1. AuCu$_{2}$Sn$_{3}$ (No. 8), biaxially strained by +0.75% in the (001) plane: r2SCAN+D3(BJ) mean atomic volume 19.9 Å³/atom
2. AsGa$_{2}$AlSb$_{4}$ (No. 115): PET-OMAD-S (machine-learned potential) mean atomic volume 29.9 Å³/atom
3. C (Fd-3m), +1.5% biaxial strain in the (111) plane: AIREBO (force field) mean atomic volume 5.8 Å³/atom [experiment: unstrained C (Fd-3m): volume = 5.67 Å³/atom (diffraction)]
4. rocksalt LiCl (No. 225), biaxially strained by +1.5% in the (110) plane: DFT (PBEsol) mean atomic volume 16.6 Å³/atom [experiment: unstrained LiCl (Fm-3m): volume = 17.00 Å³/atom (diffraction)]
5. clausthalite (PbSe), biaxially strained by +2% in the (001) plane: revTPSS mean atomic volume 30.1 Å³/atom [experiment: unstrained PbSe (Fm-3m): volume = 28.45 Å³/atom (120 K, diffraction)]
6. RuO$_{4}$ (No. 15), -0.8% axial strain in the [001] direction: rev-vdW-DF2 mean atomic volume 15.2 Å³/atom
7. TiSSe (No. 160): r2SCAN+D3(BJ) mean atomic volume 20.7 Å³/atom
8. CaZnO2 (P-4m2): SevenNet-0 (machine-learned potential) mean atomic volume 13.7 Å³/atom
9. Fe$_{6}$PdNi (No. 123), biaxially strained by -3% in the (001) plane: PET-OMat-S (machine-learned potential) mean atomic volume 12.2 Å³/atom
10. In4NPSb2 (R3m), at 1 GPa: DFT (PBEsol) mean atomic volume 26.5 Å³/atom
11. ordered ZnSe$_{0.25}$Te$_{0.75}$ (No. 160): Stillinger-Weber (force field) mean atomic volume 26.9 Å³/atom
12. double perovskite Ba$_{2}$MgWO$_{6}$, biaxially strained by +1.6% in the (001) plane: DFT (PBEsol) mean atomic volume 13.4 Å³/atom [experiment: unstrained Ba2MgWO6 (Fm-3m): volume = 13.35 Å³/atom (diffraction)]
13. GeZnO$_{2}$ (No. 166): SevenNet-l3i5 (machine-learned potential) mean atomic volume 11.8 Å³/atom
14. SnGeO4 (Cmmm), +3% biaxial strain in the (001) plane: rev-vdW-DF2 mean atomic volume 11.8 Å³/atom
15. CaHfCd$_{6}$ (No. 123), +1.6% axial strain in the [100] direction: PET-OMat-S (machine-learned potential) mean atomic volume 23.3 Å³/atom
16. Al2O3 (Pbcn): PET-OMat-S (machine-learned potential) mean atomic volume 8.6 Å³/atom [experiment: Al2O3 (R-3c): volume = 8.47 Å³/atom (300 K, diffraction)]
17. ε-FeSi: DFT (PBEsol) mean atomic volume 10.7 Å³/atom
18. ScIn2N3 (Cmc21), -0.5% uniaxial strain along [001]: DFT (PBEsol) mean atomic volume 15.2 Å³/atom
19. ordered Hf$_{0.25}$Zr$_{0.75}$O$_{2}$ (No. 47), at 6 GPa: optB88-vdW mean atomic volume 10.9 Å³/atom
20. In5AlN6 (Cm), +2.25% uniaxial strain along [100]: DFT (PBEsol) mean atomic volume 14.7 Å³/atom
21. In$_{2}$CoSn (No. 156): DFT (PBE) mean atomic volume 22.3 Å³/atom
22. RuFe$_{2}$Pd (No. 123), -0.8% axial strain in the [100] direction: MACE-MPA-0 (machine-learned potential) mean atomic volume 13.7 Å³/atom
23. VNbO4 (Cmmm): r2SCAN meta-GGA mean atomic volume 11.0 Å³/atom
24. Ag3In3SnSb (Pm): r2SCAN meta-GGA mean atomic volume 23.9 Å³/atom
25. Cs$_{2}$PtC$_{2}$ (No. 164): r2SCAN meta-GGA mean atomic volume 29.3 Å³/atom [experiment: volume = 28.71 Å³/atom (diffraction)]
26. Li$_{8}$SnO$_{6}$ (No. 148): rigid-ion Morse (force field) mean atomic volume 8.9 Å³/atom [experiment: volume = 8.77 Å³/atom (diffraction)]
27. BiScAl$_{2}$O$_{6}$ (No. 121), at 4 GPa: PET-OMAD-S+D3(BJ) (machine-learned potential) mean atomic volume 9.6 Å³/atom
28. TaP (No. 189): DFT (PBE) mean atomic volume 18.1 Å³/atom
29. ZrSi$_{3}$O$_{8}$ (No. 156): r2SCAN+rVV10 mean atomic volume 19.7 Å³/atom
30. AgCu$_{2}$Al (No. 216), at 3 GPa: WC mean atomic volume 13.3 Å³/atom
31. Al$_{3}$V$_{3}$N$_{8}$ (No. 174): DFT (PBE) mean atomic volume 12.7 Å³/atom
32. LiLaMo$_{2}$O$_{8}$ (No. 82): DFT (PBEsol) mean atomic volume 13.1 Å³/atom